Calculated properties

Crystal, Space group, Case, Functional, Remark, Work function [eV], experiment
tungsten mononitride(10-10) surface, "P6_3mc, No. 186", 10.0 Å thick, PBE, -, 4.74, WN (phase not stated): work function 5 eV
Ti2Mo2CN, I-4m2, "(100) surface, 4.2 Å film", r²SCAN+rVV10, -, 3.98, -
ordered PtGe0.5Si0.5(100) surface, "Pmn2_1, No. 31", 5.4 Å thick, PBE, -, 4.66, -
hcp Ag, P63/mmc, "(10-10) surface, 12.4 Å film", r2SCAN, -, 4.39, "Ag (Fm-3m): work function 4.26 eV (flagged relatively uncertain, photoemission)"
ordered Sn0.5Ge0.5Bi2Se4, -, nanosheet, LDA, doubtful, 5.79, -
Fe2Ni3, -, "(100)-cut slab, thickness ≈ 7 Å, indexed as {211} in the underlying cubic cell, Pd substituted for the outermost Ni", r2SCAN, -, 4.37, -
LaBC, I4mm, "(100) surface, 6.0 Å film", r²SCAN+SOC, -, 3.39, -
C2TaV, -, "(11-20)-cut slab, thickness ≈ 9 Å, indexed as {110} in the underlying cubic cell, Mo substituted for the outermost V", PBEsol, -, 4.44, -
Al2Co, -, "(001)-cut slab, ≈8 Å thick, Al → Ti substitution at the outermost Al sites", PBE, -, 3.60, -
Ti3AlN4, P3m1, "(11-20) surface, 8.0 Å film", PBEsol, -, 3.49, -
Al2ScTa(100) surface, "Pmn2_1, No. 31", 3.8 Å thick, PBEsol, -, 3.88, -
MoTe2, P21/m, "sheet, 1 layer", PBE, -, 4.50, "MoTe2 (1T' (monoclinic), P21/m): work function 4.5 eV (film, UPS)"
LaPd2Sb2(100) surface, "P4/nmm, No. 129", 7.0 Å thick, r2SCAN, -, 4.14, -
ordered NbAs0.5P0.5(010) surface, "Imm2, No. 44", 5.1 Å thick, PBEsol, -, 4.46, -
Hf2TaS5Se, Cm, "sheet, 1 layer", PBE+D3(BJ), doubtful, 5.07, -
germanium(II) selenide, -, "substitutional Al impurity at the Ge site in a sheet, 25% Al substitution", PBEsol, -, 3.82, -